Calculated properties

KYS2 (space group R-3m)
functional: DFT-PBEsol
volume: 25 Å³ per atom
lab value: volume = 25.54 Å³/atom (293 K, diffraction)

Cu2WS4, sheet, +4% uniaxial strain in its plane, at right angles to a shortest lattice vector
functional: DFT-PBEsol
electron affinity: 4.2 eV

MoVSn2Se8 (space group P2/m)
functional: rev-vdW-DF2
density of states within about 0.4 eV of the Fermi level: 0.582 states/eV per atom

dhcp Pd (space group P63/mmc)
functional: SevenNet-l3i5 (machine-learned potential)
bulk modulus: 165 GPa
lab value: Pd (fcc, Fm-3m): bulk modulus = 193 GPa (298 K, from elastic constants)